PBEsol predicts that AlInSb₂ (space group P4̄m2, #115) has a mean atomic volume of 32 A^3/atom.
PET-OMat-S (machine-learned potential) predicts that InCuAgNi₃ (space group P6̄m2, #187) (under an applied pressure of 10 GPa) has a mean atomic volume of 13 A^3/atom.
SevenNet-0 (machine-learned potential) predicts that VTiHf₂O₈ (space group Cm, #8) ((100) in-plane biaxial strain of -2%) has a mean atomic volume of 13 A^3/atom.
MACE-MPA-0 (machine-learned potential) predicts that Ta5P6 (space group P63/mcm) (+0.75% biaxial strain in the (10-10) plane) has a mean atomic volume of 16 A^3/atom.
PBE predicts that ZnMgO₂ (space group P3m1, #156) ((0001) in-plane biaxial strain of +1.5%) has a mean atomic volume of 12 A^3/atom.
PET-OMAD-S (machine-learned potential) predicts that zinc-blende GaBi (space group F-43m) (-0.5% uniaxial strain along [110]) has a mean atomic volume of 32 A^3/atom.
LDA gives cubic BiAlO₃ a mean atomic volume of 10 A^3/atom.
MACE-MPA-0 (machine-learned potential) predicts that Hf₂CN (space group R3̄m, #166) has a mean atomic volume of 12 A^3/atom.
PBEsol gives galena (PbS) (space group Fm-3m) a mean atomic volume of 26 A^3/atom. Measurements on it find a volume of 26.06 Å³/atom (250 K, diffraction).
AM05 predicts that IrRuW₂O₈ (space group Cmm2, #35) has a mean atomic volume of 11 A^3/atom.
PET-MAD-S 1.6 (machine-learned potential) predicts that In₆P₅As (space group C222, #21) ((001) in-plane biaxial strain of -1.6%) has a mean atomic volume of 26 A^3/atom.
PBE predicts that PbGeSiO₆ (space group P2, #3) has a mean atomic volume of 18 A^3/atom.
PBEsol predicts that rock salt YS (space group Fm3̄m, #225) (under an applied pressure of 4.5 GPa) has a mean atomic volume of 20 A^3/atom. As measured, YS (Fm-3m) at ambient pressure has a volume of 20.65 Å³/atom (diffraction).
MACE-MPA-0 (machine-learned potential) predicts that HgNi₃C (space group Pm3̄m, #221) has a mean atomic volume of 12 A^3/atom.
r2SCAN gives MgCuPb₂O₄ (space group P4/mmm, #123) a mean atomic volume of 16 A^3/atom.
MACE-MPA-0 (machine-learned potential) predicts that PbGe₉ (space group R3m, #160) has a mean atomic volume of 25 A^3/atom.